Calculated properties

Calculations on Nb3WMo4 in #123 with r²SCAN yield a mean atomic volume of 16.4 Å^3/atom.
Calculations on thortveitite-type scandium pyrogermanate ((100)-plane biaxial strain: -0.75%) with rigid-ion Morse (force field) yield a mean atomic volume of 12.5 Å^3/atom.
With r2SCAN+SOC, we obtain for BaCaAg2As2 in #164 ((11-20)-plane biaxial strain: +1%) a mean atomic volume of 25.2 Å^3/atom.
With r2SCAN+SOC, we obtain for BaInAl in I4/mmm a mean atomic volume of 31.9 Å^3/atom.
Calculations on Hf3Mg2 in #166 with PBEsol yield a mean atomic volume of 20.9 Å^3/atom.
Calculations on CsFeF6 in #166 with PBEsol+U yield a mean atomic volume of 17.1 Å^3/atom.
With LDA, we obtain for YSc2GaN4 in #47 a mean atomic volume of 11.3 Å^3/atom.
With PET-OMat-S (machine-learned potential), we obtain for Hg3MgSSe3 in Pm a mean atomic volume of 28.8 Å^3/atom.
Calculations on CdZn3SeTe3 in Amm2 (+0.5% biaxial strain in the (010) plane) with Stillinger-Weber (force field) yield a mean atomic volume of 28.4 Å^3/atom.
Calculations on LaHfNO2 in #24 with r2SCAN+D3(BJ) yield a mean atomic volume of 13.8 Å^3/atom.
With r²SCAN, we obtain for wurtzite gallium(III) nitride (+2.4% axial strain in the [1-100] direction) a mean atomic volume of 11.6 Å^3/atom. As measured, unstrained GaN (P63mc) has a volume of 11.52 Å³/atom (diffraction).
With AM05, we obtain for Ru2PdAl2 in #42 a mean atomic volume of 13.5 Å^3/atom.
With rigid-ion Morse (force field), we obtain for SnGeSiO6 in P312 a mean atomic volume of 9.9 Å^3/atom.
With PBEsol, we obtain for SrAsPN4 in #9 a mean atomic volume of 13.2 Å^3/atom.
Calculations on SrPb5Te6 in #12 ((010)-plane biaxial strain: +4.5%) with r2SCAN+rVV10 yield a mean atomic volume of 36.8 Å^3/atom.
Calculations on ZnIn2SnO6 in #146 (+2.4% axial strain in the [0001] direction) with MACE-MPA-0 (machine-learned potential) yield a mean atomic volume of 12.7 Å^3/atom.
Calculations on Mn2GaC MAX phase in #194 with PBEsol yield a mean atomic volume of 10.6 Å^3/atom.
Calculations on SrPdAs in #109 with HSE06 yield a mean atomic volume of 23.4 Å^3/atom.
With HSE06, we obtain for Co3Al2 in #166 (remark: doubtful) a mean atomic volume of 13.5 Å^3/atom.
With PBEsol, we obtain for GaAl4N5 in #87 (at 16 GPa) a mean atomic volume of 8.1 Å^3/atom.
Calculations on Sc6TeS12 in #148 with SOGGA yield a mean atomic volume of 20.0 Å^3/atom.
With r²SCAN, we obtain for NbMoV4 in #119 a mean atomic volume of 14.6 Å^3/atom.
With PET-OMAD-S (machine-learned potential), we obtain for Zn2Hg4Se5Te in #156 a mean atomic volume of 27.5 Å^3/atom.
Calculations on Sc2ZrN in #71 with rev-vdW-DF2 yield a mean atomic volume of 18.0 Å^3/atom.